Relaxed structures from a DFT study of interstitial Fe in Ta3N5 (Cmcm)

They can include metastable forms and reference structures, such as a clean host or a free molecule. Learned potentials proposed many of the starting structures, and made any amorphous part.

A periodic cell (FeN100Ta60, charge +4, atomic moments summing to 3.7 μB), relaxed in r2SCAN with forces of up to 0.17 eV/Å left:
161
Lattice="5.8084 -5.1308 10.2984 5.8084 -5.1308 -10.2984 13.553 5.1308 0" pbc="T T T"
Ta 15.524 -1.369 -9.681
N 13.592 -1.973 -9.528
N 5.821 -4.66 -9.072
Ta 9.68 -3.135 -7.688
Ta 13.588 -3.128 -7.71
N 11.612 -2.425 -7.747
N 15.502 -2.437 -7.705
N 5.789 -4.645 -6.368
N 9.691 -4.625 -6.383
N 13.581 -4.643 -6.355
N 15.466 0.469 -6.371
N 9.677 -1.962 -5.91
N 13.542 -1.978 -5.906
N 17.425 -1.973 -5.893
N 21.305 -1.95 -5.892
Ta 9.693 -6.49 -5.759
Ta 15.485 -1.381 -5.784
Ta 19.36 -1.362 -5.758
Ta 7.739 -1.369 -5.737
Ta 11.611 -1.361 -5.737
Ta 5.807 -3.75 -4.525
Ta 9.672 -3.743 -4.505
Ta 13.535 -3.746 -4.513
Ta 17.443 -3.744 -4.515
Ta 15.479 1.374 -4.545
N 15.485 -3.18 -4.373
N 3.864 -3.133 -4.399
N 7.735 -3.147 -4.388
N 11.61 -3.139 -4.375
N 19.362 -3.138 -4.376
N 13.559 1.974 -4.389
N 9.681 -5.598 -3.928
N 13.459 -5.602 -3.911
N 7.741 -0.477 -3.919
N 11.615 -0.471 -3.918
N 15.492 -0.492 -3.913
N 19.367 -0.463 -3.915
N 11.565 -7.842 -2.577
Ta 13.447 -7.166 -2.623
Ta 9.651 -7.133 -2.573
N 5.79 -2.694 -2.575
N 9.657 -2.695 -2.578
N 21.299 -2.697 -2.58
Ta 3.871 -1.996 -2.581
Ta 7.73 -2.004 -2.562
Ta 11.596 -1.989 -2.573
Ta 15.488 -1.98 -2.631
Ta 19.372 -1.984 -2.581
N 11.639 2.418 -2.569
N 15.496 2.389 -2.565
Ta 13.567 3.112 -2.568
N 13.541 -2.662 -2.53
N 17.427 -2.659 -2.53
Fe 15.489 -5.588 -1.262
N 9.647 -5.607 -1.219
N 13.61 -5.606 -1.205
N 17.368 -5.603 -1.206
N 21.334 -5.612 -1.218
N 7.747 -0.475 -1.217
N 11.601 -0.483 -1.204
N 19.354 -0.473 -1.204
N 3.866 -0.431 -1.245
N 15.491 -0.586 -1.139
N 15.486 -3.675 -0.904
N 9.682 -8.27 -0.752
N 13.531 -8.278 -0.774
N 11.559 -3.165 -0.77
N 19.41 -3.155 -0.768
N 3.862 -3.116 -0.75
N 7.717 -3.144 -0.753
N 13.569 1.954 -0.756
N 9.702 1.98 -0.748
Ta 11.614 -8.909 -0.611
Ta 9.633 -3.76 -0.626
Ta 21.335 -3.764 -0.613
Ta 5.789 -3.748 -0.617
Ta 13.443 -3.683 -0.566
Ta 17.533 -3.682 -0.564
Ta 7.76 1.368 -0.608
Ta 11.627 1.372 -0.61
Ta 15.489 1.36 -0.646
Ta 9.654 -6.485 0.623
Ta 3.866 -1.366 0.607
Ta 7.725 -1.36 0.626
Ta 11.603 -1.347 0.637
Ta 19.368 -1.341 0.638
Ta 13.567 3.748 0.622
N 15.489 -6.927 0.674
Ta 13.476 -6.521 0.744
Ta 17.499 -6.523 0.742
N 13.582 -2.016 0.707
N 17.387 -2.014 0.708
Ta 15.487 -1.293 0.745
N 15.497 3.11 0.747
N 11.581 -7.107 0.766
N 5.792 -1.956 0.765
N 9.676 -1.951 0.763
N 21.282 -1.953 0.775
N 11.637 3.148 0.776
N 13.383 -4.653 1.247
N 17.584 -4.654 1.244
N 5.768 -4.633 1.238
N 9.654 -4.629 1.227
N 21.319 -4.646 1.226
N 3.858 0.546 1.192
N 7.742 0.487 1.235
N 11.655 0.482 1.247
N 15.504 0.499 1.268
Ta 9.675 -3.084 2.537
Ta 11.58 -8.27 2.582
N 9.664 -7.576 2.583
N 13.559 -7.56 2.55
Ta 5.803 -3.095 2.585
Ta 13.533 -3.134 2.605
Ta 17.426 -3.136 2.604
Ta 21.272 -3.124 2.569
N 3.877 -2.376 2.577
N 7.741 -2.414 2.577
N 11.625 -2.399 2.57
N 15.479 -2.448 2.588
N 19.339 -2.414 2.568
Ta 11.636 2.023 2.591
Ta 15.495 2.053 2.62
N 13.564 2.715 2.592
N 9.686 -4.66 3.904
N 5.813 -4.641 3.929
N 13.566 -4.647 3.936
N 17.407 -4.648 3.932
N 11.609 0.49 3.945
N 15.48 0.493 3.933
N 11.621 -7.1 4.371
N 5.823 -1.971 4.407
N 9.684 -1.967 4.385
N 13.539 -1.984 4.411
N 17.42 -1.969 4.395
N 21.286 -1.99 4.387
Ta 9.674 -6.554 4.53
Ta 7.748 -1.354 4.534
Ta 15.482 -1.36 4.549
Ta 19.355 -1.366 4.532
Ta 11.615 -1.347 4.536
Ta 9.684 -3.805 5.633
Ta 5.788 -3.774 5.766
Ta 13.582 -3.759 5.774
Ta 17.433 -3.746 5.776
Ta 15.491 1.372 5.781
N 3.872 -3.153 5.898
N 15.497 -3.158 5.913
N 7.785 -3.181 5.982
N 11.581 -3.184 5.99
N 9.67 -5.6 6.366
N 11.702 -0.472 6.389
N 15.497 -0.48 6.38
N 19.361 -0.485 6.378
N 13.611 -2.704 7.728
Ta 11.722 -2.036 7.68
Ta 15.532 -2.011 7.739
N 9.681 -2.191 7.963
N 19.367 -0.494 9.079
N 11.641 -3.145 9.528
Ta 9.68 -3.733 9.691

A periodic cell (FeN100Ta60, atomic moments summing to 2 μB), relaxed in r2SCAN with forces of up to 0.13 eV/Å left:
161
Lattice="5.8084 -5.1308 10.2984 5.8084 -5.1308 -10.2984 13.553 5.1308 0" pbc="T T T"
Ta 15.482 -1.377 -9.688
N 13.547 -1.978 -9.545
N 5.794 -4.651 -9.081
Ta 9.677 -3.137 -7.742
Ta 13.547 -3.123 -7.732
N 11.612 -2.441 -7.733
N 15.479 -2.43 -7.728
N 5.798 -4.654 -6.38
N 9.682 -4.674 -6.39
N 13.562 -4.656 -6.381
N 15.486 0.475 -6.382
N 9.68 -1.996 -5.917
N 13.547 -1.98 -5.915
N 17.413 -1.981 -5.907
N 21.291 -1.965 -5.918
Ta 9.681 -6.51 -5.76
Ta 7.746 -1.383 -5.776
Ta 11.613 -1.381 -5.777
Ta 15.481 -1.378 -5.774
Ta 19.344 -1.375 -5.775
Ta 5.809 -3.771 -4.541
Ta 9.684 -3.773 -4.548
Ta 13.555 -3.774 -4.537
Ta 17.425 -3.775 -4.539
Ta 15.49 1.36 -4.542
N 3.873 -3.173 -4.389
N 7.748 -3.176 -4.395
N 11.618 -3.173 -4.4
N 15.489 -3.17 -4.396
N 19.36 -3.168 -4.397
N 13.553 1.963 -4.396
N 9.683 -5.639 -3.945
N 13.567 -5.624 -3.926
N 7.756 -0.496 -3.934
N 11.616 -0.493 -3.935
N 15.486 -0.491 -3.931
N 19.353 -0.489 -3.93
N 11.622 -7.843 -2.582
Ta 9.688 -7.168 -2.577
Ta 13.565 -7.164 -2.581
N 5.817 -2.707 -2.574
N 9.69 -2.719 -2.594
N 13.555 -2.714 -2.585
N 17.427 -2.712 -2.582
N 21.301 -2.714 -2.584
Ta 3.876 -2.025 -2.571
Ta 7.763 -2.026 -2.581
Ta 11.625 -2.027 -2.584
Ta 15.49 -2.029 -2.588
Ta 19.367 -2.029 -2.589
N 11.611 2.42 -2.589
N 15.485 2.423 -2.573
Ta 13.543 3.106 -2.579
N 9.689 -5.628 -1.237
N 13.558 -5.63 -1.232
N 17.425 -5.627 -1.235
N 21.296 -5.622 -1.236
N 3.876 -0.504 -1.238
N 7.764 -0.488 -1.238
N 11.616 -0.494 -1.235
N 15.469 -0.496 -1.241
N 19.387 -0.496 -1.242
N 9.683 -8.303 -0.77
N 13.558 -8.308 -0.767
N 7.775 -3.158 -0.767
N 11.624 -3.173 -0.775
N 15.489 -3.173 -0.77
N 19.364 -3.171 -0.77
N 9.674 1.967 -0.772
N 13.524 1.974 -0.766
Ta 5.838 -3.769 -0.664
N 3.873 -3.236 -0.718
Ta 15.461 1.363 -0.663
Ta 11.62 -8.902 -0.625
Ta 9.692 -3.774 -0.626
Ta 13.553 -3.779 -0.628
Ta 17.426 -3.776 -0.638
Ta 21.301 -3.775 -0.627
Ta 7.745 1.361 -0.627
Ta 11.607 1.36 -0.623
Ta 9.686 -6.509 0.609
Ta 13.555 -6.512 0.612
Ta 17.424 -6.509 0.611
Ta 3.874 -1.413 0.593
Ta 7.762 -1.373 0.609
Ta 11.619 -1.378 0.608
Ta 15.477 -1.399 0.6
Ta 19.375 -1.398 0.599
Ta 13.537 3.758 0.61
N 17.427 -1.972 0.743
N 11.619 -7.109 0.753
N 15.49 -7.116 0.751
N 5.836 -1.954 0.753
N 9.702 -1.989 0.753
N 13.552 -1.991 0.753
N 21.306 -1.984 0.753
N 11.596 3.147 0.752
N 15.463 3.175 0.753
Fe 17.427 0.895 1.14
N 5.867 -4.672 1.239
N 9.685 -4.661 1.219
N 13.553 -4.661 1.218
N 17.423 -4.653 1.212
N 21.294 -4.655 1.217
N 3.871 0.459 1.226
N 7.758 0.479 1.217
N 11.612 0.473 1.219
N 15.431 0.459 1.239
N 3.872 -2.589 2.531
Ta 11.612 -8.253 2.566
N 9.68 -7.568 2.569
N 13.553 -7.574 2.567
Ta 5.845 -3.1 2.591
Ta 9.692 -3.124 2.568
Ta 13.552 -3.127 2.569
Ta 17.422 -3.128 2.568
Ta 21.296 -3.123 2.568
N 7.786 -2.41 2.572
N 11.624 -2.438 2.573
N 15.491 -2.441 2.565
N 19.36 -2.44 2.563
Ta 11.6 2.011 2.565
Ta 15.451 2.031 2.59
N 13.512 2.722 2.571
N 5.834 -4.653 3.923
N 9.684 -4.664 3.926
N 13.556 -4.663 3.914
N 17.42 -4.658 3.913
N 11.614 0.473 3.918
N 15.467 0.478 3.923
N 11.618 -7.111 4.384
N 5.817 -1.966 4.381
N 9.694 -1.987 4.394
N 13.557 -1.985 4.383
N 17.426 -1.974 4.377
N 21.297 -1.982 4.383
Ta 9.681 -6.516 4.525
Ta 7.763 -1.375 4.526
Ta 11.621 -1.378 4.527
Ta 15.487 -1.375 4.525
Ta 19.363 -1.375 4.526
Ta 5.816 -3.773 5.764
Ta 9.687 -3.78 5.768
Ta 13.558 -3.776 5.759
Ta 17.426 -3.772 5.758
Ta 15.488 1.358 5.763
N 3.875 -3.179 5.902
N 7.752 -3.172 5.905
N 11.622 -3.178 5.906
N 15.491 -3.168 5.898
N 9.682 -5.639 6.379
N 11.623 -0.495 6.37
N 15.491 -0.491 6.369
N 19.358 -0.491 6.37
N 9.685 -2.718 7.718
N 13.554 -2.714 7.714
Ta 11.62 -2.034 7.716
Ta 15.489 -2.028 7.715
N 19.348 -0.487 9.062
N 11.615 -3.174 9.532
Ta 9.683 -3.785 9.691

A periodic cell (FeN100Ta60, charge -1, atomic moments summing to 1.2 μB), relaxed in r2SCAN with forces of up to 0.12 eV/Å left:
161
Lattice="5.8084 -5.1308 10.2984 5.8084 -5.1308 -10.2984 13.553 5.1308 0" pbc="T T T"
Ta 15.483 -1.382 -9.692
N 13.548 -1.986 -9.55
N 5.785 -4.654 -9.082
Ta 9.675 -3.144 -7.744
Ta 13.549 -3.13 -7.736
N 11.612 -2.456 -7.732
N 15.479 -2.433 -7.73
N 5.801 -4.657 -6.385
N 9.678 -4.682 -6.392
N 13.563 -4.663 -6.384
N 15.479 0.471 -6.388
N 9.679 -2.001 -5.918
N 13.547 -1.987 -5.917
N 17.41 -1.987 -5.906
N 21.289 -1.969 -5.916
Ta 9.68 -6.519 -5.764
Ta 7.745 -1.387 -5.778
Ta 11.614 -1.39 -5.778
Ta 15.481 -1.381 -5.776
Ta 19.343 -1.379 -5.779
Ta 5.806 -3.779 -4.544
Ta 9.682 -3.78 -4.55
Ta 13.555 -3.78 -4.538
Ta 17.425 -3.782 -4.536
Ta 15.49 1.352 -4.549
N 3.872 -3.18 -4.394
N 7.746 -3.185 -4.397
N 11.616 -3.182 -4.404
N 15.487 -3.179 -4.402
N 19.36 -3.173 -4.403
N 13.554 1.955 -4.396
N 9.68 -5.646 -3.948
N 13.566 -5.629 -3.927
N 7.753 -0.503 -3.935
N 11.617 -0.502 -3.934
N 15.492 -0.497 -3.933
N 19.343 -0.495 -3.93
N 11.62 -7.848 -2.583
Ta 9.682 -7.172 -2.58
Ta 13.563 -7.169 -2.581
N 5.815 -2.715 -2.576
N 9.691 -2.731 -2.595
N 13.554 -2.73 -2.589
N 17.425 -2.738 -2.592
N 21.3 -2.727 -2.589
Ta 3.875 -2.032 -2.571
Ta 7.761 -2.035 -2.583
Ta 11.627 -2.033 -2.584
Ta 15.492 -2.036 -2.588
Ta 19.363 -2.034 -2.586
N 11.613 2.413 -2.59
N 15.486 2.414 -2.575
Ta 13.547 3.099 -2.58
N 15.469 -0.504 -1.25
N 9.682 -5.633 -1.241
N 13.557 -5.634 -1.233
N 17.428 -5.643 -1.236
N 21.295 -5.627 -1.237
N 3.872 -0.508 -1.243
N 7.772 -0.496 -1.242
N 11.623 -0.501 -1.238
N 19.388 -0.503 -1.25
N 9.678 -8.306 -0.77
N 13.555 -8.315 -0.768
N 7.773 -3.164 -0.767
N 11.626 -3.178 -0.774
N 15.49 -3.182 -0.774
N 19.361 -3.181 -0.773
N 9.677 1.957 -0.774
N 13.528 1.969 -0.766
Ta 5.834 -3.776 -0.658
N 3.873 -3.239 -0.714
Ta 15.465 1.355 -0.659
Ta 11.615 -8.904 -0.627
Ta 9.693 -3.779 -0.626
Ta 13.556 -3.781 -0.626
Ta 17.425 -3.786 -0.633
Ta 21.296 -3.777 -0.626
Ta 7.746 1.353 -0.631
Ta 11.609 1.353 -0.624
Ta 9.674 -6.513 0.606
Ta 13.551 -6.517 0.61
Ta 17.423 -6.521 0.607
Ta 3.873 -1.417 0.587
Ta 7.767 -1.379 0.606
Ta 11.629 -1.382 0.607
Ta 15.503 -1.391 0.595
Ta 19.348 -1.387 0.597
Ta 13.534 3.755 0.607
N 11.614 -7.111 0.75
N 15.487 -7.121 0.748
N 9.707 -1.997 0.747
N 17.427 -2.028 0.736
N 21.293 -1.987 0.75
N 11.595 3.141 0.746
N 13.561 -1.993 0.751
N 5.839 -1.948 0.751
N 15.46 3.18 0.752
N 5.874 -4.667 1.24
N 9.678 -4.665 1.219
N 13.553 -4.667 1.218
N 17.417 -4.679 1.221
N 21.293 -4.662 1.217
N 3.867 0.453 1.228
N 7.765 0.473 1.214
N 11.618 0.468 1.218
N 15.426 0.461 1.238
Fe 17.427 0.93 1.153
N 3.872 -2.6 2.529
Ta 11.608 -8.255 2.562
N 9.677 -7.569 2.565
N 13.55 -7.578 2.564
Ta 5.846 -3.103 2.587
Ta 9.692 -3.127 2.566
Ta 13.556 -3.126 2.561
Ta 17.422 -3.143 2.563
Ta 21.289 -3.122 2.559
N 7.792 -2.401 2.572
N 11.625 -2.438 2.57
N 15.495 -2.442 2.563
N 19.355 -2.441 2.563
Ta 11.602 2.006 2.565
Ta 15.449 2.026 2.584
N 13.506 2.73 2.571
N 5.835 -4.658 3.921
N 9.681 -4.668 3.924
N 13.559 -4.668 3.911
N 17.424 -4.668 3.915
N 11.616 0.466 3.913
N 15.466 0.472 3.919
N 11.616 -7.114 4.382
N 5.817 -1.97 4.385
N 9.695 -1.992 4.396
N 13.558 -1.991 4.381
N 17.426 -1.981 4.381
N 21.295 -1.986 4.379
Ta 9.679 -6.52 4.524
Ta 7.762 -1.381 4.523
Ta 11.623 -1.382 4.525
Ta 15.489 -1.38 4.522
Ta 19.36 -1.381 4.526
Ta 5.815 -3.779 5.761
Ta 9.686 -3.785 5.767
Ta 13.558 -3.782 5.753
Ta 17.427 -3.781 5.757
Ta 15.485 1.351 5.761
N 3.875 -3.188 5.898
N 7.752 -3.178 5.904
N 11.622 -3.188 5.904
N 15.492 -3.177 5.898
N 9.679 -5.644 6.378
N 11.628 -0.505 6.368
N 15.488 -0.499 6.368
N 19.36 -0.497 6.37
N 9.684 -2.721 7.717
N 13.555 -2.722 7.713
Ta 11.62 -2.043 7.717
Ta 15.49 -2.033 7.714
N 19.346 -0.49 9.059
N 11.614 -3.199 9.528
Ta 9.681 -3.792 9.693

A periodic cell (FeN100Ta60, charge +3, atomic moments summing to 4.7 μB), relaxed in r2SCAN:
161
Lattice="5.8084 -5.1308 10.2984 5.8084 -5.1308 -10.2984 13.553 5.1308 0" pbc="T T T"
Ta 15.48 -1.357 -9.674
N 13.551 -1.964 -9.541
N 6.095 -4.651 -9.028
N 9.394 -4.652 -9.029
Fe 7.749 -5.236 -7.721
Ta 13.565 -3.111 -7.727
Ta 9.69 -3.031 -7.729
N 11.623 -2.443 -7.726
N 15.487 -2.418 -7.726
N 6.102 -4.653 -6.426
N 9.385 -4.654 -6.425
N 13.566 -4.641 -6.377
N 15.477 0.497 -6.376
N 21.302 -1.868 -6.026
N 9.68 -1.982 -5.911
N 13.55 -1.964 -5.911
N 17.416 -1.944 -5.926
Ta 11.63 -1.357 -5.764
Ta 15.479 -1.357 -5.778
Ta 7.742 -1.35 -5.752
Ta 9.715 -6.522 -5.736
Ta 19.331 -1.394 -5.738
Ta 13.553 -3.758 -4.536
Ta 17.424 -3.765 -4.531
Ta 5.824 -3.737 -4.51
Ta 9.669 -3.734 -4.505
Ta 15.489 1.374 -4.534
N 3.876 -3.157 -4.399
N 11.612 -3.163 -4.407
N 15.496 -3.158 -4.399
N 7.742 -3.137 -4.377
N 19.383 -3.119 -4.427
N 13.553 1.987 -4.382
N 9.781 -5.596 -3.94
N 13.564 -5.609 -3.928
N 7.746 -0.469 -3.92
N 11.615 -0.478 -3.929
N 15.484 -0.477 -3.93
N 19.268 -0.464 -3.945
N 11.614 -7.848 -2.566
Ta 9.682 -7.129 -2.561
Ta 13.556 -7.136 -2.589
N 5.805 -2.719 -2.589
N 9.678 -2.715 -2.596
N 13.555 -2.693 -2.587
N 17.435 -2.702 -2.588
N 21.303 -2.677 -2.583
Ta 3.873 -1.999 -2.593
Ta 7.747 -2.005 -2.565
Ta 11.63 -2.012 -2.583
Ta 15.497 -2.018 -2.603
Ta 19.358 -2 -2.567
N 11.627 2.428 -2.565
N 15.494 2.454 -2.573
Ta 13.55 3.131 -2.586
N 15.498 -0.469 -1.251
N 9.666 -5.607 -1.231
N 13.555 -5.599 -1.235
N 17.422 -5.608 -1.225
N 21.294 -5.608 -1.223
N 3.971 -0.465 -1.216
N 7.755 -0.478 -1.226
N 11.634 -0.476 -1.235
N 19.363 -0.468 -1.238
N 9.685 -8.288 -0.756
N 13.551 -8.268 -0.776
N 7.744 -3.155 -0.762
N 11.618 -3.151 -0.772
N 15.492 -3.131 -0.769
N 19.361 -3.145 -0.773
N 9.688 1.972 -0.754
N 3.863 -3.116 -0.73
Ta 15.495 1.341 -0.651
N 13.575 2.012 -0.726
Ta 11.631 -8.867 -0.645
Ta 5.82 -3.758 -0.617
Ta 9.684 -3.752 -0.614
Ta 17.427 -3.751 -0.624
Ta 21.297 -3.757 -0.621
Ta 13.553 -3.746 -0.627
Ta 7.744 1.373 -0.619
Ta 11.616 1.366 -0.623
Ta 9.659 -6.492 0.611
Ta 13.551 -6.478 0.597
Ta 17.44 -6.487 0.61
Ta 3.908 -1.39 0.584
Ta 7.763 -1.359 0.624
Ta 11.622 -1.365 0.616
Ta 15.491 -1.387 0.61
Ta 19.357 -1.364 0.616
Ta 13.524 3.739 0.585
N 11.611 -7.108 0.757
N 15.49 -7.109 0.757
N 9.691 -1.975 0.755
N 13.556 -1.967 0.754
N 17.426 -1.969 0.754
N 21.292 -1.963 0.756
N 5.825 -1.947 0.771
N 11.609 3.186 0.771
N 15.494 3.273 0.879
N 5.81 -4.639 1.214
N 9.686 -4.646 1.22
N 13.554 -4.639 1.221
N 17.423 -4.64 1.221
N 21.284 -4.634 1.221
N 7.758 0.491 1.223
N 11.614 0.489 1.216
N 15.494 0.49 1.189
Ta 11.605 -8.162 2.57
N 9.668 -7.571 2.572
N 13.551 -7.508 2.571
Ta 5.818 -3.117 2.572
Ta 9.686 -3.11 2.572
Ta 13.55 -3.107 2.572
Ta 17.421 -3.109 2.572
Ta 21.277 -3.107 2.572
N 3.886 -2.461 2.572
N 7.759 -2.423 2.572
N 11.623 -2.417 2.572
N 15.49 -2.405 2.572
N 19.354 -2.409 2.572
Ta 15.492 1.949 2.572
Ta 11.613 2.009 2.572
N 13.548 2.664 2.573
N 5.812 -4.639 3.93
N 9.685 -4.647 3.924
N 13.555 -4.64 3.924
N 17.423 -4.641 3.923
N 11.615 0.489 3.929
N 15.495 0.488 3.953
N 11.611 -7.112 4.386
N 9.691 -1.975 4.389
N 13.556 -1.967 4.39
N 17.426 -1.969 4.391
N 21.291 -1.962 4.388
N 5.825 -1.945 4.373
Ta 9.659 -6.493 4.533
Ta 7.763 -1.359 4.52
Ta 11.622 -1.366 4.529
Ta 15.49 -1.386 4.536
Ta 19.356 -1.364 4.529
Ta 5.821 -3.758 5.762
Ta 9.685 -3.753 5.758
Ta 17.428 -3.753 5.768
Ta 13.554 -3.747 5.771
Ta 15.496 1.342 5.792
N 7.745 -3.155 5.907
N 11.618 -3.151 5.917
N 3.864 -3.116 5.875
N 15.493 -3.132 5.914
N 9.667 -5.608 6.375
N 11.633 -0.475 6.38
N 15.498 -0.468 6.395
N 19.361 -0.468 6.382
N 9.678 -2.714 7.738
N 13.555 -2.692 7.732
Ta 11.63 -2.011 7.728
Ta 15.497 -2.018 7.747
N 19.27 -0.464 9.088
Ta 9.669 -3.735 9.649
N 11.611 -3.162 9.551

A periodic cell (FeN100Ta60, charge +2, atomic moments summing to 3.8 μB), relaxed in r2SCAN with forces of up to 0.18 eV/Å left:
161
Lattice="5.8084 -5.1308 10.2984 5.8084 -5.1308 -10.2984 13.553 5.1308 0" pbc="T T T"
Ta 15.465 -1.358 -9.687
N 13.545 -1.967 -9.542
N 5.809 -4.645 -9.072
Ta 9.676 -3.107 -7.724
Ta 13.529 -3.107 -7.721
N 11.608 -2.412 -7.723
N 15.463 -2.425 -7.723
N 5.808 -4.641 -6.373
N 9.684 -4.637 -6.373
N 13.541 -4.637 -6.372
N 15.483 0.488 -6.37
N 9.679 -1.965 -5.906
N 13.544 -1.965 -5.903
N 17.416 -1.961 -5.914
N 21.301 -1.96 -5.914
Ta 9.695 -6.484 -5.76
Ta 7.744 -1.378 -5.767
Ta 11.612 -1.362 -5.761
Ta 15.468 -1.357 -5.756
Ta 19.36 -1.35 -5.748
Ta 13.55 -3.757 -4.529
Ta 5.808 -3.745 -4.528
Ta 9.682 -3.75 -4.528
Ta 17.429 -3.74 -4.502
Ta 15.489 1.378 -4.53
N 3.872 -3.153 -4.382
N 15.49 -3.157 -4.392
N 7.745 -3.128 -4.387
N 11.615 -3.149 -4.378
N 19.362 -3.143 -4.383
N 13.55 1.975 -4.389
N 9.68 -5.605 -3.923
N 13.55 -5.609 -3.927
N 7.747 -0.468 -3.904
N 11.61 -0.471 -3.912
N 15.476 -0.476 -3.917
N 19.367 -0.47 -3.92
N 11.62 -7.827 -2.58
Ta 9.695 -7.14 -2.577
Ta 13.562 -7.147 -2.591
N 5.806 -2.698 -2.567
N 9.684 -2.701 -2.567
N 13.555 -2.685 -2.568
N 17.425 -2.708 -2.584
N 21.299 -2.706 -2.586
Ta 3.877 -2.015 -2.568
Ta 7.748 -2.02 -2.551
Ta 11.612 -2.007 -2.572
Ta 15.489 -2.005 -2.575
Ta 19.365 -2.007 -2.566
N 11.614 2.415 -2.566
N 15.485 2.419 -2.561
Ta 13.554 3.118 -2.583
N 9.694 -5.61 -1.23
N 13.56 -5.606 -1.242
N 17.428 -5.604 -1.234
N 21.285 -5.608 -1.228
N 3.873 -0.479 -1.225
N 7.744 -0.478 -1.223
N 11.557 -0.474 -1.207
N 15.553 -0.475 -1.21
N 19.368 -0.479 -1.225
N 9.682 -8.288 -0.769
N 13.556 -8.278 -0.769
N 7.748 -3.159 -0.757
N 19.362 -3.155 -0.764
N 9.685 1.972 -0.752
N 13.549 1.981 -0.764
N 3.864 -3.164 -0.747
N 11.627 -3.142 -0.742
N 15.487 -3.139 -0.745
Ta 11.617 -8.881 -0.622
Ta 5.806 -3.759 -0.616
Ta 9.682 -3.763 -0.619
Ta 13.557 -3.775 -0.635
Ta 17.432 -3.758 -0.614
Ta 21.298 -3.753 -0.613
Ta 7.745 1.372 -0.616
Ta 11.626 1.377 -0.625
Ta 15.478 1.378 -0.626
Ta 9.682 -6.501 0.617
Ta 13.553 -6.515 0.606
Ta 17.42 -6.497 0.614
Ta 3.889 -1.356 0.612
Ta 7.742 -1.361 0.625
Ta 11.606 -1.384 0.616
Ta 15.503 -1.385 0.616
Ta 19.371 -1.362 0.625
Ta 13.551 3.779 0.601
N 11.618 -7.106 0.755
N 15.489 -7.103 0.754
N 5.809 -1.967 0.755
N 9.676 -1.957 0.766
N 17.436 -1.957 0.766
N 21.304 -1.975 0.755
N 13.555 -1.933 0.808
N 11.608 3.167 0.767
N 15.492 3.166 0.766
N 13.554 -4.657 1.204
N 5.816 -4.642 1.226
N 9.671 -4.649 1.22
N 17.432 -4.646 1.218
N 21.294 -4.644 1.224
N 3.875 0.491 1.224
N 7.735 0.493 1.225
N 11.812 0.479 1.268
N 15.285 0.478 1.268
Ta 11.612 -8.238 2.575
N 9.684 -7.551 2.575
N 13.552 -7.539 2.576
Ta 13.553 -3.169 2.556
Ta 5.823 -3.11 2.575
Ta 9.676 -3.126 2.569
Ta 17.432 -3.121 2.571
Ta 21.297 -3.109 2.576
N 11.606 -2.487 2.565
N 15.505 -2.482 2.564
N 3.89 -2.424 2.575
N 7.74 -2.418 2.571
N 19.375 -2.419 2.572
Ta 11.587 2.103 2.57
Ta 15.511 2.102 2.571
N 13.55 2.699 2.581
Fe 13.556 0.022 2.777
N 5.818 -4.641 3.925
N 9.674 -4.645 3.93
N 17.433 -4.643 3.932
N 11.819 0.496 3.902
N 15.304 0.495 3.904
N 13.557 -4.631 3.954
N 13.557 -1.832 4.257
N 11.618 -7.098 4.391
N 5.809 -1.966 4.393
N 9.672 -1.953 4.373
N 17.439 -1.955 4.374
N 21.303 -1.972 4.393
Ta 9.68 -6.496 4.533
Ta 7.739 -1.36 4.525
Ta 11.593 -1.383 4.548
Ta 19.372 -1.361 4.525
Ta 15.516 -1.381 4.55
Ta 5.813 -3.76 5.767
Ta 9.683 -3.763 5.768
Ta 13.558 -3.789 5.796
Ta 17.431 -3.758 5.767
Ta 15.491 1.391 5.799
N 3.873 -3.158 5.899
N 7.753 -3.16 5.904
N 11.637 -3.123 5.876
N 15.479 -3.122 5.882
N 9.695 -5.608 6.381
N 11.548 -0.469 6.363
N 15.561 -0.47 6.369
N 19.37 -0.481 6.377
N 9.69 -2.702 7.713
N 13.558 -2.684 7.721
Ta 11.618 -2.003 7.729
Ta 15.494 -2.005 7.735
N 19.362 -0.477 9.073
N 11.618 -3.151 9.528
Ta 9.684 -3.755 9.676
